the (110) HfSi<sub>2</sub>O<sub>6</sub> surface (space group #15) was studied in DFT (r2SCAN), where its surface energy equals 1.02 J/m2.
AlZnP2N5 (space group Cm, #8) was studied in DFT (r2SCAN), where its shear modulus equals 94 GPa and its Young's modulus equals 232 GPa.
Within r²SCANh, pyrochlore Pb<sub>2</sub>Ta<sub>2</sub>O<sub>7</sub> (space group #227) is found to have a theoretical band gap of 2.50 eV.
the (001) Cu<sub>14</sub>ZnSi<sub>4</sub> surface (space group #122) was studied in DFT (r2SCAN), where its work function equals 4.64 eV.
The (211) surface of Sc2BiTe (space group Pbcm) was studied in r²SCAN+rVV10, where its surface energy equals 0.99 J/m2.
Bi<sub>2</sub>SeS<sub>2</sub> (space group #62) was studied in DFT (r2SCAN), where its bulk modulus equals 22 GPa.
GaWN<sub>3</sub> (space group #9) was studied in r²SCANh, where its electronic permittivity equals 4.91, its lowest optical vibration at Γ equals 110 cm⁻¹ and its highest vibration at Γ, with the longitudinal shift equals 1190 cm⁻¹.
HgZn<sub>2</sub>Se<sub>3</sub> (space group #9) (bands: hse06, direction: fastest, kelvin: 300, field: 100, length: 50, deformation: 2) was studied in ensemble Monte Carlo (on r²SCAN's valleys corrected by HSE06, with an input set by hand) (remark: with an input chosen by hand), where its maximum drift velocity of electrons equals 1.69 10⁷ cm/s, its field at which electrons reach 90% of their maximum velocity equals 15 kV/cm, its field at the electrons' peak velocity equals 20 kV/cm, its fall of the electrons' velocity between the field of its maximum and twice that field equals 32 %, its drift velocity of electrons at 100 kV/cm equals 0.63 10⁷ cm/s and its mean energy of electrons at 100 kV/cm equals 1.036 eV.
Na<sub>2</sub>Ni<sub>5</sub>O<sub>10</sub> (space group #12) was studied in r²SCAN+U (remark: the magnetic order is undecided), where its largest atomic moment equals 0.95 μB, its magnetisation equals 0.12 T and its lead of parallel spins over the best other order equals 0.0 meV per magnetic atom.
Within r²SCAN+rVV10, GeBr<sub>2</sub>Cl<sub>2</sub> (space group #216) is found to have a bulk modulus of 6 GPa.
Experiment gives HfO2 (P21/c) a volume of 11.53 Å³/atom (diffraction). HfO<sub>2</sub> (space group #12) was studied in DFT (r2SCAN), where its volume equals 13.0 Å³/atom.
Within DFT (r2SCAN), ScTe3 (space group Cmcm) is found to have an energy of formation of -0.79 eV/atom.
BeB<sub>2</sub>CN<sub>4</sub> (space group #82) was studied in DFT (r2SCAN), where its theoretical band gap equals 4.38 eV.
Within DFT (r2SCAN), 4H-SnS<sub>2</sub> (carriers: electrons, per-atom: 0.05) is found to have a superconducting temperature with 0.05 electrons per atom in r2SCAN of 7.5 K, a superconducting temperature by anisotropic theory with 0.05 electrons per atom in r2SCAN of 7.4 K, an electron-phonon coupling λ with 0.05 electrons per atom in r2SCAN of 0.68 and a logarithmic mean energy of the phonons that couple with 0.05 electrons per atom in r2SCAN of 21.4 meV.
ZrMoGe<sub>4</sub> (space group #123) was studied in linear response in r²SCAN, where its electron-phonon coupling λ in r2SCAN equals 0.55.
3R-LaCuO<sub>2</sub> was studied in a model fitted to full electron-phonon transport (PBEsol, on bands fitted to HSE06's), where its best power factor with electrons, as a mean over directions, by a model fitted to full matrix elements equals 6.8 μW/(cm K²).
LiAlW<sub>2</sub>Si<sub>3</sub>N<sub>8</sub> (space group #6) was studied in DFT (r2SCAN), where its volume equals 10.5 Å³/atom.
AlGeAs (space group #44) was studied in r²SCAN+rVV10, where its energy of formation equals -0.30 eV/atom.
Within r²SCAN+rVV10, the (10-10) PbHfS<sub>3</sub> surface (space group #161) is found to have a surface energy of 0.70 J/m2.
Within Boltzmann equation in r²SCAN+rVV10, with In's mass set to 27, CuAu-ordered In<sub>0.5</sub>Al<sub>0.5</sub>As (temperature: 300, mass of: In, mass: 27.0) is found to have a share of the lattice thermal conductivity that is tunnelling between modes at 300 K by the Boltzmann equation in r2SCAN, with one element's mass changed of 0.12 %, a share of the heat-carrying phonons' scattering that is by four-phonon collisions at 300 K by the Boltzmann equation in r2SCAN, with one element's mass changed of 17.8 %, a free path beyond which half of the heat is carried at 300 K by the Boltzmann equation in r2SCAN, with one element's mass changed of 300.7 nm, a lattice thermal conductivity along a at 300 K by the Boltzmann equation in r2SCAN, with one element's mass changed of 48.24 W/(m K), a lattice thermal conductivity along b at 300 K by the Boltzmann equation in r2SCAN, with one element's mass changed of 48.24 W/(m K) and a lattice thermal conductivity along c at 300 K by the Boltzmann equation in r2SCAN, with one element's mass changed of 42.96 W/(m K).
Within DFT (r2SCAN), Pt2In2As (space group P3m1) is found to have a density of 11.42 g/cm³, an energy above competing phases of 249 meV/atom, a cohesive energy of 4.17 eV/atom and a states at Fermi level of 0.34 per eV per atom.
Be<sub>3</sub>TeSe<sub>2</sub> (space group #9) was studied in a fit to the RPA's screening (on r²SCAN's bands), where its inverse range of the screening equals 1.25 Å⁻¹.
HgSnSe<sub>2</sub> (space group #156) was studied in r²SCAN+rVV10, where its theoretical band gap equals 0.20 eV.
Within Boltzmann equation in PET-MAD, on a structure that the potential relaxed and DFT didn't, NaAgPbCd3O6 (space group P3112) (temperature: 300) is found to have a share of the lattice thermal conductivity that is tunnelling between modes at 300 K by the Boltzmann equation in a learned potential of 28.80 %, a share of the heat-carrying phonons' scattering that is by four-phonon collisions at 300 K by the Boltzmann equation in a learned potential of 13.0 %, a free path beyond which half of the heat is carried at 300 K by the Boltzmann equation in a learned potential of 18.5 nm, a lattice thermal conductivity along a at 300 K by the Boltzmann equation in a learned potential of 2.34 W/(m K), a lattice thermal conductivity along b at 300 K by the Boltzmann equation in a learned potential of 2.34 W/(m K) and a lattice thermal conductivity along c at 300 K by the Boltzmann equation in a learned potential of 2.09 W/(m K).